DyNiSn [Pnma] was studied in DFT-r2SCAN, where its mean atomic volume equals 20 Å3/atom. Measurements on it find a volume of 20.26 Å³/atom (diffraction).